Measurements on SnSe (Fm-3m) find a volume of 27.27 Å³/atom (diffraction). rev-vdW-DF2 gives beta-SnSe a V/N of 27 Å³ per atom.
rVV10 predicts that IrCo3Ni (Imm2, #44) has a V/N of 12 Å³ per atom.
HSE gives Ta2NiPt (Pmm2, #25) (under 2 GPa pressure) a V/N of 15 Å³ per atom.
GGA-PBEsol predicts that ScNi2Ga7 (I4/mmm, #139) has a V/N of 15 Å³ per atom.